DFT results

## WGeSi (I4mm, #107)
r2SCAN results
remark: doubtful: it includes the strain energy of another functional's geometry
formation energy from the elements: -0.06 eV/atom

## stannic sulfide (Fd-3m, #227), uniaxial [110] strain of +2%, laterally clamped
r2SCAN results
mean nearest-neighbour (NN) spacing: 2.579 Å
smallest first-neighbour distance of sulfur: 2.579 Å
maximum first-shell bond length around sulfur: 2.596 Å

## MgTiO3 (P4mm)
HSE06 results
calculated direct gap Eg,dir: 4.970 eV
experiment: MgTiO3 (geikielite, R-3): band gap 3.7 eV

## germanium(II) sulfide, sheet, using the GeSe cell parameters
PBE results
ionisation energy: 5.35 eV

## ordered Ge0.75Si0.25 (P-3m1, #164)
GFN1-xTB (tight binding) results
softest optical mode frequency at q = 0 (negative if unstable): 42.84 cm⁻¹

## PbGeP2 (I-42d, #122)
PBE results
remark: without LO-TO splitting
ω_max(Γ): 353 cm⁻¹

## AgCu5Sn2 (Pm, #6)
LDA results
cell length a: 4.828 Å
lattice parameter b: 4.282 Å
c: 5.479 Å
ρ_calc: 9.721 g cm⁻³
mean nearest-neighbour (NN) spacing: 2.598 Å
β (conventional cell): 91.09 degrees

## C15 NaPt2 (Fd-3m)
optB88-vdW results
bulk modulus: 129 GPa

## Re2CoSi (F-43m)
PBE results
calculated E_gap: 0.00 eV

## HfZr2Nb2C2N3 (Imm2, #44), under uniaxial strain of +0.8% in the [100] direction
MACE-MPA-0 (machine-learned potential) results
strain energy: 0.802 meV atom⁻¹
uniaxial tensile stress (negative in compression): 2.697 GPa

## simple cubic arsenic
PBE+D3(BJ) results
cell volume per atom: 19.5 A^3/atom
experiment: As (R-3m): volume 21.33 Å³/atom (78 K, diffraction)

## rock-salt VC (Fm-3m)
r2SCAN results
cell volume per atom: 8.9 A^3/atom
experiment: volume 9.14 Å³/atom (diffraction)